First-principles data

| compound | space group | theory | remark | result | measured |
|---|---|---|---|---|---|
| InGaF6 | #148 | DFT-r2SCAN | - | electronic dielectric constant 2.24; ε0 − ε∞ 3.74; index of refraction 1.50; birefringence 0.012; reflectivity below the band gap 0.040; high-frequency polarizability α∞ 7.25 Å³ per formula unit | - |
| BiTa7O19 | #188 | DFT-r2SCAN | - | electronic dielectric constant 5.46; ε0 − ε∞ 46.1; index of refraction 2.34; birefringence 0.058; reflectivity below the band gap 0.160; high-frequency polarizability α∞ 48.0 Å³ per formula unit | - |
| CsZnPO4 | #62 | DFT-HSE06 | - | electronic dielectric constant 2.51; index of refraction 1.58; birefringence 0.010; reflectivity below the band gap 0.051; high-frequency polarizability α∞ 9.45 Å³ per formula unit | - |
| Li3NbO4 | #13 | DFT-r2SCAN | - | electronic dielectric constant 3.79; ε0 − ε∞ 17.0; index of refraction 1.95; birefringence 0.198; reflectivity below the band gap 0.103; high-frequency polarizability α∞ 8.54 Å³ per formula unit | - |
| ThCl4 | #141 | DFT-HSE06 | - | electronic dielectric constant 3.51; index of refraction 1.87; birefringence 0.080; reflectivity below the band gap 0.092; high-frequency polarizability α∞ 14.7 Å³ per formula unit | - |
| SrFeN3 | #63 | r²SCAN+U and HSE06 | has imaginary modes | electronic dielectric constant 7.89; index of refraction 2.81; birefringence 0.956; reflectivity below the band gap 0.226; high-frequency polarizability α∞ 11.9 Å³ per formula unit; ωLO,max 1606 1/cm | - |
| Rb3MnF7 | P4/mbm | r²SCAN+U and HSE06 | - | electronic dielectric constant 2.21; ε0 − ε∞ 5.26; index of refraction 1.49; birefringence 0.014; reflectivity below the band gap 0.038; high-frequency polarizability α∞ 12.8 Å³ per formula unit | - |
| HgAs2 | #164 | DFT-HSE06 | - | electronic dielectric constant 12.9; index of refraction 3.59; birefringence 0.421; reflectivity below the band gap 0.318; high-frequency polarizability α∞ 15.4 Å³ per formula unit | - |
| Cs2AgInCl6 double perovskite | Fm-3m | DFT-HSE06 | - | electronic dielectric constant 3.28; index of refraction 1.81; birefringence 0.000; reflectivity below the band gap 0.083; high-frequency polarizability α∞ 29.2 Å³ per formula unit | - |
| Sr3Hf2TiO9 | #164 | DFT-r2SCAN | has imaginary modes | electronic dielectric constant 4.49; index of refraction 2.12; birefringence 0.004; reflectivity below the band gap 0.129; high-frequency polarizability α∞ 25.5 Å³ per formula unit; ωLO,max 866 1/cm | - |
| K3WO(SH)S3 | #31 | r²SCAN and r²SCAN+rVV10 | - | electronic dielectric constant 3.37; ε0 − ε∞ 2.56; index of refraction 1.84; birefringence 0.108; reflectivity below the band gap 0.087; high-frequency polarizability α∞ 25.5 Å³ per formula unit | - |
| Sr2Bi2O2S3 | #12 | DFT-r2SCAN | - | electronic dielectric constant 7.03; ε0 − ε∞ 43.6; index of refraction 2.65; birefringence 0.858; reflectivity below the band gap 0.204; high-frequency polarizability α∞ 32.8 Å³ per formula unit | - |
| Ag2GeO2F2 | #12 | DFT-r2SCAN | has imaginary modes | electronic dielectric constant 4.24; index of refraction 2.06; birefringence 0.100; reflectivity below the band gap 0.120; high-frequency polarizability α∞ 10.5 Å³ per formula unit; ωLO,max 624 1/cm | - |
| K3V5O14 | #157 | DFT-HSE06 | - | electronic dielectric constant 3.75; index of refraction 1.94; birefringence 0.408; reflectivity below the band gap 0.102; high-frequency polarizability α∞ 37.4 Å³ per formula unit | - |
| LaAgMgTe3 | #11 | DFT-HSE06 | - | electronic dielectric constant 9.17; index of refraction 3.03; birefringence 0.149; reflectivity below the band gap 0.254; high-frequency polarizability α∞ 30.1 Å³ per formula unit | - |
| Sr4TiRuO8 | #65 | PBEsol+U | - | electronic dielectric constant 5.44; ε0 − ε∞ 23.4; index of refraction 2.33; birefringence 0.077; reflectivity below the band gap 0.160; high-frequency polarizability α∞ 26.9 Å³ per formula unit | - |
| Sr2YSbO6 | R-3 | DFT-HSE06 | - | electronic dielectric constant 3.56; index of refraction 1.89; birefringence 0.023; reflectivity below the band gap 0.094; high-frequency polarizability α∞ 15.5 Å³ per formula unit | - |
| enstatite (MgSiO3) | - | DFT-HSE06 | - | electronic dielectric constant 2.69; index of refraction 1.64; birefringence 0.008; reflectivity below the band gap 0.059; high-frequency polarizability α∞ 4.47 Å³ per formula unit | electronic permittivity 2.66 (along c, 60 K, polarised infrared reflectance), refractive index 1.659 (enstatite, at 589 nm, mean index), size of the birefringence 0.01 (enstatite, at 589 nm) |
| MnPO3F·2H2O | #2 | r²SCAN+U+rVV10 and HSE06 | - | electronic dielectric constant 2.46; ε0 − ε∞ 3.51; index of refraction 1.57; birefringence 0.062; reflectivity below the band gap 0.049; high-frequency polarizability α∞ 8.65 Å³ per formula unit | - |
| Sr3Ge2As4 | P21/c | r²SCAN and r²SCAN+rVV10 | - | electronic dielectric constant 9.73; ε0 − ε∞ 6.20; index of refraction 3.12; birefringence 0.270; reflectivity below the band gap 0.265; high-frequency polarizability α∞ 43.4 Å³ per formula unit | - |
| Ba4In2O7 | Cmcm | DFT-HSE06 | - | electronic dielectric constant 3.83; index of refraction 1.96; birefringence 0.005; reflectivity below the band gap 0.105; high-frequency polarizability α∞ 28.1 Å³ per formula unit | - |
| BaV2(P2O7)2 | #15 | r²SCAN+U and HSE06 | - | electronic dielectric constant 2.95; ε0 − ε∞ 6.18; index of refraction 1.72; birefringence 0.031; reflectivity below the band gap 0.070; high-frequency polarizability α∞ 24.9 Å³ per formula unit | - |
| BIBO (BiB3O6) | - | DFT-r2SCAN | - | electronic dielectric constant 3.31; ε0 − ε∞ 5.25; index of refraction 1.82; birefringence 0.166; reflectivity below the band gap 0.084; high-frequency polarizability α∞ 11.8 Å³ per formula unit | electronic permittivity 2.9 (monoclinic, single crystal, along b, 300 K, polarized IR reflectivity), refractive index 1.917 (single crystal, at 1064 nm, greatest principal value, 298 K) |
| Mg2InNbO6 | #146 | DFT-r2SCAN | - | electronic dielectric constant 4.18; ε0 − ε∞ 12.5; index of refraction 2.05; birefringence 0.034; reflectivity below the band gap 0.118; high-frequency polarizability α∞ 13.8 Å³ per formula unit | - |
| Ag2TeSe2S | #9 | r²SCAN and r²SCAN+rVV10 | - | electronic dielectric constant 13.4; ε0 − ε∞ 7.67; index of refraction 3.66; birefringence 0.244; reflectivity below the band gap 0.326; high-frequency polarizability α∞ 27.3 Å³ per formula unit | - |
| Bi3NbO7 | #20 | DFT-r2SCAN | has imaginary modes | electronic dielectric constant 6.34; index of refraction 2.52; birefringence 0.059; reflectivity below the band gap 0.186; high-frequency polarizability α∞ 25.0 Å³ per formula unit; ωLO,max 829 1/cm | - |
| Y4Al2O9 | P21/c | DFT-r2SCAN | - | electronic dielectric constant 3.43; ε0 − ε∞ 10.3; index of refraction 1.85; birefringence 0.031; reflectivity below the band gap 0.089; high-frequency polarizability α∞ 21.8 Å³ per formula unit | Y4Al2O9 (phase not stated): refractive index 1.76 (sputtered film, middle of transparent range) |
| alpha-CuGaO2 | - | DFT-r2SCAN | - | electronic dielectric constant 5.47; ε0 − ε∞ 4.35; index of refraction 2.34; birefringence 0.308; reflectivity below the band gap 0.161; high-frequency polarizability α∞ 6.22 Å³ per formula unit | - |
| La2GeO4(CO3) | P-1 | DFT-r2SCAN | - | electronic dielectric constant 3.57; ε0 − ε∞ 10.6; index of refraction 1.89; birefringence 0.087; reflectivity below the band gap 0.095; high-frequency polarizability α∞ 16.2 Å³ per formula unit | - |
| MgGeP2 | #115 | DFT-r2SCAN | - | electronic dielectric constant 8.89; ε0 − ε∞ 2.32; index of refraction 2.98; birefringence 0.155; reflectivity below the band gap 0.248; high-frequency polarizability α∞ 15.2 Å³ per formula unit | - |
| forsterite (Mg2SiO4) | Pnma | DFT-r2SCAN | - | electronic dielectric constant 2.72; ε0 − ε∞ 4.16; index of refraction 1.65; birefringence 0.032; reflectivity below the band gap 0.060; high-frequency polarizability α∞ 6.30 Å³ per formula unit | refractive index 1.66 (forsterite, at 589 nm), size of the birefringence 0.035 (forsterite, at 589 nm) |
| YZnSbO | P4/nmm | DFT-r2SCAN | - | electronic dielectric constant 10.6; ε0 − ε∞ 16.1; index of refraction 3.25; birefringence 0.503; reflectivity below the band gap 0.281; high-frequency polarizability α∞ 14.2 Å³ per formula unit | - |